At the r2SCAN level, full-Heusler Co2TiGa shows a G of 110.4 GPa and a Young modulus of 274 GPa. At the r2SCAN level, niobium(III) nitride (NbN) [R-3m] shows a density of 8.22 g/cm3, an energy relative to the most stable decomposition products of 145 meV per atom, a cohesive energy (E_coh) of 6.80 eV per atom and an electronic density of states at the Fermi level N(EF) of 0.40 per eV per atom. Measurements on NbN (NaCl type, Fm-3m) find a density of 8.371 g/cm³ (298 K, theoretical, from lattice constants) and a cohesive energy of 7.405 eV per atom. According to r2SCAN, Th2Mn3Ge2C2 [I4/mmm] has a net magnetic moment μ of 0.00 μB per atom. According to PBE, Ce2TcSi3 [P6/mmm] has a density of 6.43 g/cm3, an energy relative to the most stable decomposition products of 53 meV per atom, a cohesive energy (E_coh) of 5.53 eV per atom and an electronic density of states at the Fermi level N(EF) of 1.17 per eV per atom. At the r2SCAN level, MgZr3Te6 [R-3] shows a K0 of 40 GPa. At the r2SCAN level, ZnRu2Se4S [Pca21] shows a ΔHf of -0.58 eV per atom. At the r2SCAN level, VFe2Ru [F-43m] shows a net magnetic moment μ of 1.22 μB per atom. At the HSE06 level, monoclinic hafnium(IV) oxide shows a calculated min. direct gap of 5.76 eV. Measurements on it find a smallest direct gap of 5.61 eV (monoclinic, powder, 300 K, diffuse reflectance). According to r2SCAN, TlPr2CuO6 [P2_1/c] (remark: 4f moments left out) has a largest atomic magnetic moment of 0.96 μ_B, a magnetization of 0.00 T and a ferromagnetic stabilization energy relative to the lowest competing magnetic order of -38 meV per magnetic atom. At the r²SCAN+D4 level, AcTeI [P2_1/c] shows a ΔHf of -1.83 eV per atom. At the r²SCAN+U+rVV10 fit to orders, mean field level, KMnO2 [Pmmn] (transition: Néel) shows a T_N^MF (total-energy mapping) of 198 K. According to PBE linear response, Monte Carlo, Mn3Fe3Si2P [P-62m] (transition: Curie) has a Curie temperature from linear response of 1009 K. At the r2SCAN level, CoTiNb2S6 [P6_322] shows a calculated band-gap energy of 0.00 eV. At the r2SCAN level, Nb2PtC [P6_3/mmc] shows a density of 11.39 g/cm3, an energy relative to the most stable decomposition products of 106 meV per atom and an electronic density of states at the Fermi level N(EF) of 0.75 per eV per atom. At the r²SCAN+rVV10 level, La5SbSe4 [I4/mmm] shows a density of 6.37 g/cm3, an energy relative to the most stable decomposition products of 21 meV per atom, a cohesive energy (E_coh) of 5.58 eV per atom and an electronic density of states at the Fermi level N(EF) of 0.53 per eV per atom. According to r2SCAN, TiAuGa [P-6m2] has a density of 10.61 g/cm3, an energy relative to the most stable decomposition products of 16 meV per atom, a cohesive energy (E_coh) of 4.10 eV per atom and an electronic density of states at the Fermi level N(EF) of 0.56 per eV per atom. According to HSE06, AgAuSe3 [C2/c] has a calculated min. direct gap of 1.49 eV. At the r²SCAN+rVV10 level, Fe2VBr6 [P2/m] shows an atomic volume of 24.5 A^3/atom. At the r²SCAN+U level, MnOF [P21/c] shows a largest atomic magnetic moment of 3.28 μ_B, a magnetization of 0.00 T and a ferromagnetic stabilization energy relative to the lowest competing magnetic order of -20 meV per magnetic atom. According to r2SCAN, YbNiC2 [Amm2] has a largest atomic magnetic moment of 0.33 μ_B, a magnetization of 0.09 T, an absolute value of the spin polarization at EF of 83 % and a ferromagnetic stabilization energy relative to the lowest competing magnetic order of 1 meV per magnetic atom. At the r2SCAN level, NaPtPb [Pnma] shows an atomic volume of 23.0 A^3/atom. At the r2SCAN level, CsAuHg [P4/nmm] shows an atomic volume of 35.5 A^3/atom. At the r2SCAN level, NaGaH2 [Pnma] shows an atomic volume of 14.3 A^3/atom. At the r2SCAN level, Co7Pt [P-3m1] shows a net magnetic moment μ of 1.64 μB per atom.